MgCu2 (space group Fd-3m), at 10 GPa
functional: RPBE
computed VBM–CBM gap: 0.00 eV
experimental value: MgCu2 (Fd-3m) at ambient pressure: band gap 0 eV (a metal, no gap)

Si$_{5}$GeP$_{8}$ (space group Pm)
functional: PBE+D3(BJ)
computed VBM–CBM gap: 0.00 eV

NiCu2 (space group Fm-3m)
functional: HSEsol
computed VBM–CBM gap: 0.00 eV

W3Al (space group Immm), +3.6% uniaxial strain along [001]
functional: r2SCAN+rVV10
computed VBM–CBM gap: 0.00 eV

C (carbon), freestanding sheet
functional: WC
computed VBM–CBM gap: 0.00 eV

Ir$_{5}$Co$_{3}$Al$_{8}$ (space group Amm2)
functional: DFT-PBE
computed VBM–CBM gap: 0.00 eV

LaScO3 (space group P3m1), on the lattice of LaYO3
functional: rSCAN
computed VBM–CBM gap: 3.68 eV
experimental value: unstrained LaScO3 (Pnma): band gap 6.0 eV (onset of optical conductivity)

RbLaF$_{4}$ (space group R$\bar{3}$m), biaxially strained by +0.8% in the (0001) plane
functional: PBE0@PBE
remark: doubtful: the result may have an error that comes from the set-up or the analysis
computed VBM–CBM gap: 11.58 eV

LaKO$_{2}$ (space group R$\bar{3}$m), under an applied pressure of 10 GPa
functional: DFT-PBEsol
computed VBM–CBM gap: 1.19 eV

GeSi$_{2}$ (space group P$\bar{3}$m1), (0001)-plane biaxial strain: +2%, cell clamped out of plane
functional: HSE06@PBE
computed VBM–CBM gap: 1.04 eV

Bi2Ga2SeTe2S3, sheet
functional: PBE+D4
computed VBM–CBM gap: 0.51 eV

KScZr$_{2}$O$_{6}$ (space group Amm2)
functional: HSE03
computed VBM–CBM gap: 4.83 eV